We ran r2SCAN meta-GGA on In1 Pt3 Sb2 (Cmcm) and found that its energy of formation is -0.54 eV per atom.

When Co9 Cr2 Fe1 (P4/mmm) is calculated with r2SCAN meta-GGA, the energy of formation is 0.12 eV per atom.

Experiment gives CsClO4 (Pnma) a formation enthalpy of -443 kJ/mol (at 298 K). We ran r2SCAN meta-GGA on cubic CsClO4 (F-43m) and found that its energy of formation is -0.74 eV per atom.

We ran r2SCAN+rVV10 on C10H10Cl2N2O (P-1) and found that its energy of formation is -0.13 eV per atom.

We ran r2SCAN meta-GGA on Fe1 Si1 Ti4 (P4/mcc) and found that its energy of formation is -0.34 eV per atom.

In the lab, F3 Fe1 (trigonal, R-3c) shows a formation enthalpy of -1042 kJ/mol. We ran r2SCAN+U on F3 Fe1 (P6/mmm) and found that its energy of formation is -2.62 eV per atom.

We ran r2SCAN meta-GGA on Ca1 Ga3 Zn1 (I4mm) and found that its energy of formation is -0.42 eV per atom.

When Ba2 I8 Pu1 Rb1 (P2/m) is calculated with r2SCAN+U, the energy of formation is -1.78 eV per atom.